When Zr3HfO8 (I-42m) (in the unit cell of Zr3GeO8) is calculated with DFT-PBE, the theoretical smallest direct gap is 4.282 eV.
We ran rev-vdW-DF2 on FeNbSe4 (P2/m) and found that its theoretical band gap is 0.00 eV.
We ran rigid-ion Morse (force field) on lithium niobate-type ZnGeO3 (+1% (0001) biaxial strain) and found that its energy relative to the unstrained cell is 2.750 meV/atom and its mean in-plane stress, positive in tension is 4.602 GPa.
We ran DFT-PBEsol on Pb2ZrTiS6 (Amm2) and found that its volume is 23.8 Å³ per atom.
When Li2Sr (Fd-3m) is calculated with DFT-PBEsol, the density of states within about 0.2 eV of the Fermi level is 0.999 states/eV per atom.
We ran DFT-PBEsol on hübnerite (MnWO4) (+3% (100) biaxial strain) and found that its longest distance from W to its first shell of neighbours is 2.143 Å and its strain normal to the (100) plane is -2.977 %.
We ran DFT (r2SCAN) on TaNiSi2 (I4/mmm) (at 7.5 gigapascals) and found that its density of states within about 0.2 eV of the Fermi level is 0.660 states/eV per atom and its mean Fermi velocity is 3.351 10⁵ m/s.
We ran DFT (r2SCAN) on Ir7Pt (Cmmm) (-1.2% (010) biaxial strain) and found that its lattice constant a is 5.395 Å, its lattice constant b is 7.810 Å, its lattice constant c is 5.399 Å, its density is 22.49 g/cm³, its mean distance to the nearest neighbour is 2.685 Å and its shortest distance from Pt to its first shell of neighbours is 2.698 Å.
When γ′-Pt3Al (+3% strain applied along the [110] axis) is calculated with PET-OMat-S (machine-learned potential), the volume is 15.2 Å³ per atom.
When Mg3ZnO4 (Pm-3m) (+1.5% shear strain between [001] and [110]) is calculated with DFT-PBEsol, the lowest optical phonon at the zone centre (negative if imaginary) is 181.4 cm⁻¹, the mean electronic relative permittivity is 3.714 and the long-wavelength refractive index (mean over directions) is 1.927.
When Ag2SiO3 (Cmcm) is calculated with DFT-PBEsol, the lowest optical phonon at the zone centre (negative if imaginary) is 17.15 cm⁻¹.
When AuInO2 (P63/mmc) (+2.4% uniaxial strain along [11-20], other dimensions held) is calculated with DFT-PBEsol (remark: doubtful), the density of states within about 0.2 eV of the Fermi level is 0.071 states/eV per atom.
When Y2GeSiO7 (Cm) (-1% biaxial strain in the (010) plane) is calculated with SevenNet-l3i5 (machine-learned potential), the volume is 13.9 Å³ per atom.
We ran DFT-PBE on PdRu3Si2 (P-3m1) (at 3 gigapascals) and found that its lattice constant a is 4.179 Å, its lattice constant c is 5.267 Å, its density is 9.708 g/cm³, its mean distance to the nearest neighbour is 2.529 Å and its mean distance from the Ru site to its first shell of neighbours is 2.684 Å.
We ran DFT (r2SCAN) on YCrO3 (Pnma) (+1% (100) biaxial strain) (remark: not the ground state) and found that its magnetic moment is 0.60 μB per atom.
We ran WC on Mg5Se4Te (I-4m2) and found that its theoretical band gap is 1.70 eV.
When Ir4SiGe3 (R3) is calculated with SevenNet-l3i5 (machine-learned potential), the formation energy is -0.33 eV per atom.
When AuCuSn2 (P-6m2) (+1.6% biaxial strain in (0001), no Poisson relaxation) is calculated with DFT-PBE, the density of states within about 0.2 eV of the Fermi level is 0.369 states/eV per atom, the energy relative to the unstrained cell is 5.090 meV/atom and the mean in-plane stress, positive in tension is 2.434 GPa.
When Ni3Zn3GaSb (Amm2) (at 8 gigapascals) is calculated with LAK, the density of states within about 0.2 eV of the Fermi level is 0.358 states/eV per atom.
We ran Tersoff (force field) on SiO2 (P6322) (+1.2% biaxial strain in the (0001) plane) and found that its volume is 16.8 Å³ per atom. In the lab, unstrained SiO2 (P3221) shows a volume of 12.58 Å³/atom (298 K, diffraction).
When Nb2CN (P4/nmm) (+1.5% strain applied along the [001] axis) is calculated with DFT-PBEsol, the density of states within about 0.2 eV of the Fermi level is 0.434 states/eV per atom.
We ran DFT (LDA) on CdZnSn2O6 (R3) (-0.8% (0001) biaxial strain) and found that its hole mass (harmonic mean over directions) is 2.544 m_e.
We ran rSCAN on In (I4/mmm) and found that its volume is 26.3 Å³ per atom. Experiment gives In (I4/mmm) a volume of 26.02 Å³/atom (diffraction).
We ran SevenNet-l3i5 (machine-learned potential) on CrMoN2 (Pnnm) (remark: doubtful: the cells may differ in a second way, such as a distortion that only some of them made, so their differences needn't come from the stated change) and found that its energy relative to the Cc order is -9.074 meV/atom.